| Compound | Space group | System | experiment | Method | Remark | Result |
|---|---|---|---|---|---|---|
| Zr5Sn4 | P6_3/mcm | - | - | r²SCAN+rVV10, with faces that a learned potential relaxed and DFT didn't | - | formation energy of a 5 nm nanoparticle from MLIP-relaxed slabs (no DFT relaxation) -0.406 eV atom⁻¹ |
| Sn2(BF4)F3 | P2_1/c | - | volume 16.80 Å³/atom (diffraction) | r²SCAN+rVV10 | - | atomic volume 14.7 A^3/atom |
| Sr3Zr2O7 | Ccce | - | - | HSE | - | atomic volume 14.7 A^3/atom |
| SrRh2As2 | I4/mmm | (001) surface | - | the study of adsorption in HSE06+D4 (starting from r²SCAN's structures) | - | ΔE_H* (HSE06+D4) 0.45 eV; HSE06-D4 adsorption energy of CO -0.65 eV; difference in adsorption energies (H minus CO) at the HSE06-D4 level 1.09 eV |
| Ti2ZnAl | P4/mmm | - | - | r²SCAN | - | G 74 GPa; E 182 GPa |
| LiRu3Al4 | Pmmm | - | - | r²SCAN | - | G 98 GPa; E 246 GPa |
| Ni2V4O9 | Cc | - | - | HSE | - | maximum on-site magnetic moment 1.67 μ_B; net magnetization 0.16 T; ferromagnetic stabilization energy relative to the lowest competing magnetic order -20 meV per magnetic atom |
| LiGe3SbTe5 | R3m | - | - | the study of doping limits (r²SCAN+rVV10, against HSE06's band edges) | - | n-type Fermi-level pinning position below the conduction band edge 0.95 eV; VBM-referenced Fermi energy at the hole-doping limit 0.21 eV |
| Ba3Sn2P4 | P21/c | - | - | the study of doping limits (r²SCAN+rVV10, against HSE06's band edges) | - | n-type Fermi-level pinning position below the conduction band edge -0.35 eV; VBM-referenced Fermi energy at the hole-doping limit -0.12 eV |
| Sm2Co15Ga2 | R-3m | - | - | r²SCAN | 4f moments left out | maximum on-site magnetic moment 1.84 μ_B; net magnetization 1.12 T; absolute DOS spin polarization at EF 51 %; ferromagnetic stabilization energy relative to the lowest competing magnetic order 127 meV per magnetic atom |
| NbSe2Cl2 | P-1 | - | - | r²SCAN+rVV10 | - | G 17 GPa; E 44 GPa |
| Zr5Al2C3 (10-11) surface | R-3m | - | - | r²SCAN | - | γ_surf 2.01 J/m² |
| Ta2Nb2Ru (110) surface | I4/mmm | - | - | RPBE | - | RPBE adsorption energy of O -2.40 eV |
| Hf3ZrN | Cm | (001) surface | - | r²SCAN | on the first side of (001), next to Zr | Ea(H2* dissociation, r2SCAN) 0.13 eV; r2SCAN transition-state energy for H2 dissociation -0.34 eV |
| stannite Cu2CdSnTe4 | - | - | - | HSE06 with spin-orbit coupling | - | offset of the lowest direct bandgap above the fundamental bandgap (HSE06 hybrid functional with spin–orbit interaction) 0.00 eV; HSE06 band gap reduction due to spin-orbit coupling 0.24 eV |
| Co2Ni13 | P-1 | - | - | GGA-PBEsol | - | bulk elastic modulus 233 GPa |
| ordered Bi2Te0.5S2.5 (100) surface | P2_1/m | - | - | r²SCAN+rVV10 | - | semilocal IP 5.31 eV; χ (semilocal DFT) 4.27 eV |
| calcium difluoride (CaF2) | Fm-3m | - | smallest direct gap 11.7 eV (fluorite, single crystal, Γ15-Γ1 interband transition, above exciton peak, reflection spectra) | HSE | - | computed minimum direct band gap 9.81 eV |
| SrPbLa8Si6O26 | P3 | gap: HSE06, wavelength: 589, thickness: 500 | - | an independent-particle absorption spectrum (r²SCAN, shifted to HSE06's gap) | - | computed absorption onset relative to the band gap 0.13 eV; refractive index at 589 nm 1.88; birefringence Δn at 589 nm 0.011 |
| bismuth tungsten oxide (Bi2WO6) | C2/m | (20-1) facet | - | r²SCAN+rVV10 | - | χ (semilocal DFT) 4.44 eV; semilocal IP 6.87 eV |
| LaMnSi | P4/nmm | (001) surface | - | RPBE | - | RPBE adsorption energy of N -0.85 eV |
| Mn13Fe3 (001) surface | Amm2 | - | - | r²SCAN | - | γ_surf 1.88 J/m² |
| Hf2IrN2 | I4/mmm | - | - | r²SCAN | - | formation enthalpy -1.57 eV atom⁻¹ |
| K2Pt2Sn (110) surface | C2/c | - | - | r²SCAN+rVV10 | - | work function Φ 2.22 eV |
| Pb4SBr6 | Cm | - | - | r²SCAN+rVV10 | - | magnetic moment 0.00 μB/atom |
| NaNi2Se2 | P-3m1 | no spin | - | r²SCAN | - | formation enthalpy -0.54 eV atom⁻¹ |
| InGaTe3 | Cc | - | - | r²SCAN | - | ε_elec from r2SCAN 9.61 |
| ordered W0.875Mo0.125Se2 | P-6m2 | - | - | derived from HSE06, and from the study of doping limits (r²SCAN+rVV10, against HSE06's band edges) | - | energy difference between the n-type and p-type doping limits 4.15 eV |
| UMg3Ir4 | P4/mmm | - | - | r²SCAN | - | bulk elastic modulus 162 GPa |
| YCoNi | Imma | - | - | r²SCAN | - | maximum on-site magnetic moment 1.56 μ_B; net magnetization 0.00 T; absolute DOS spin polarization at EF 0.00 %; ferromagnetic stabilization energy relative to the lowest competing magnetic order -13 meV per magnetic atom |
| Ba2PbO3 | P2_1/c | - | - | r²SCAN+U ΔSCF, scaled to measurement | - | est. first 4f-to-5d transition energy of Ce(III) in absorption 2.81 eV |
| K3U4O12 | Im-3m | - | - | r²SCAN+rVV10 | the magnetic order is undecided | magnetic moment 0.00 μB/atom |